crystal	symmetry	system	theory	remark	result	observed
zinc-blende InSb	F-43m	(110) surface, 9.4 Å film	BLYP	-	electron affinity χ 3.71 eV	electron affinity = 4.59 eV (single crystal, (110) face, photoelectric threshold minus gap)
orthorhombic Al6 Co1 Ni1 Ru4	#65	-	GGA-PBEsol	doubtful	average DOS within approximately ±0.4 eV of the Fermi level 0.520 states/eV per atom; spin polarisation of the electronic states near the Fermi level -11.58 %	-
Ta3Nb2	C2/m	(001) surface, 15.4 Å film	DFT-LDA	-	work function φ 4.00 eV	-
cubic Co1 Li1 Sc2	#225	point defect Sc_Li⁰, 32-atom cell, from the pure elements	r²SCAN	-	formation energy E_f 0.75 eV	-
orthorhombic Al1 Ga1 O4 Zn1	#74	point defect Sb_Zn, 1 in 4	PBE0	-	calculated widest gap in the density of states around EF 1.701 eV; calculated energy gap between occupied and unoccupied states 0.000 eV	-
tetragonal Al2 P1 Sb1	#115	point defect Al_Sb⁰, 32-atom cell	DFT-LDA	doubtful: the moment doesn't fit the electron count, so bands are partly filled on this k-mesh	net magnetic moment of the simulation cell (spin only) 1.268 μB; highest spin moment of any atom 0.353 μB	-
β-quartz SiO₂	-	-	r²SCAN	-	cell volume per atom 13.6 Å³/atom	volume = 13.23 Å³/atom (diffraction)
monoclinic Mo1 S2 Te2 W1	#8	-	r2SCAN+D3(BJ)	-	cell volume per atom 22.1 Å³/atom	-
tetragonal Ge1 Sb1 Zr1	#129	point defect V_Ge⁰, 24-atom cell, from the pure elements	PW91	doubtful: it includes the strain energy of another functional's geometry	formation energy E_f 1.69 eV	-
monoclinic Se1 Te5 Zn6	#5	-	GGA-PBEsol	-	cell volume per atom 27.0 Å³/atom	-
monoclinic O4 Ti1 Zr1	#13	(001) surface, 7.7 Å film	HSEsol	-	electron affinity χ 3.32 eV	-
GeSi2N4	Pm	Sn substituting for Si (site 4 of 4), 1 in 8	PET-OMat-S (machine-learned potential)	-	substitutional energy 3.82 eV	-
trigonal Hf1 S7 Se1 Sn3	#156	point defect V_S⁰ (site 1 of 7), 36-atom cell	PBE+D3(BJ)	-	mean outward displacement of first-shell atoms from the defect site 0.339 angstrom; max. displacement of host atoms 0.362 angstrom	-
cubic Ag	#225	(111) surface, 7.2 Å film	WC	doubtful	average DOS within approximately ±0.2 eV of the Fermi level 0.310 states/eV per atom	-
hexagonal Ga1 In1 S2	#187	point defect Liᵢ⁰, 32-atom cell	r2SCAN+D3(BJ)	-	max. displacement of host atoms 0.087 angstrom	-
monoclinic Hf1 O4 Ti1	#4	(001) surface, 10.1 Å film	DFT-LDA	-	electron affinity χ 2.28 eV	-